{"compound": "Sr3BAsO3", "space_group": "P6_3/mmc", "method": "r2SCAN50", "calculated electronic band gap [eV]": 5.01}
{"compound": "NaRhF6", "space_group": "R-3", "system": "(0001) plane strained biaxially by -1.6%", "method": "SevenNet-0 (machine-learned potential)", "remark": "doubtful: it relaxed to a cell whose proportions differ from the given one's by over 8%", "E_strained − E_unstrained [meV per atom]": 0.226, "mean biaxial stress (tension positive) [GPa]": -0.146}
{"compound": "Co4AgRuAl4", "space_group": "P2/m", "method": "PBEsol+SOC", "average DOS within approximately ±0.4 eV of the Fermi level [states/eV per atom]": 0.901, "largest single-site spin moment (m_max) [μB]": 1.343, "maximum absolute m_orb over all atomic sites [μB]": 0.060, "enthalpy of mixing ΔH_mix from the R-3m end members Co2AgAl2 and Co2RuAl2 [meV per atom]": 34.58}
{"compound": "B3NP2", "space_group": "Imm2", "method": "evGW@r2SCAN", "calculated minimum direct band gap [eV]": 2.201}
{"compound": "Rh3Al", "space_group": "P4/mbm", "system": "lattice fixed to that of Pd3Al", "method": "r2SCAN meta-GGA", "average DOS within approximately ±0.4 eV of the Fermi level [states/eV per atom]": 0.917}
{"compound": "Sr2LaFeRu2O9", "space_group": "P-3m1", "method": "DFT (PBEsol)", "formation energy [eV atom⁻¹]": -2.06}
{"compound": "ZrTaC2", "space_group": "P4mm", "system": "lattice fixed to that of TiTaC2", "method": "HSE06 hybrid DFT", "calculated electronic band gap [eV]": 0.00}
{"compound": "chalcopyrite CuGaS2", "space_group": "I-42d", "system": "+0.75% biaxial strain in the (001) plane", "method": "HSE06 hybrid DFT", "remark": "without LO-TO splitting", "top zone-centre optical mode [1/cm]": 360, "lab value": "unstrained CuGaS2 (chalcopyrite, I-42d): highest zone-centre phonon 372 cm⁻¹ (Raman spectroscopy)"}
{"compound": "ordered Sc0.5In0.5N", "space_group": "Pmmn", "system": "-3% uniaxial strain parallel to [001]", "method": "OFR2", "E_strained − E_unstrained [meV per atom]": 10.98, "uniaxial stress (+ tensile, − compressive) [GPa]": -9.912}
{"compound": "Cu2NiIn", "space_group": "P4/mmm", "method": "r2SCAN-L", "formation energy [eV atom⁻¹]": -0.02}
{"compound": "Hf2SnN", "space_group": "R-3m", "system": "lattice fixed to that of Ti2SnN", "method": "DFT-LDA", "average DOS within approximately ±0.2 eV of the Fermi level [states/eV per atom]": 0.403, "average Fermi velocity [10⁵ m/s]": 6.582}
{"compound": "MoCu2", "space_group": "R-3m", "method": "r2SCAN meta-GGA", "mean atomic volume [Å3/atom]": 13.2}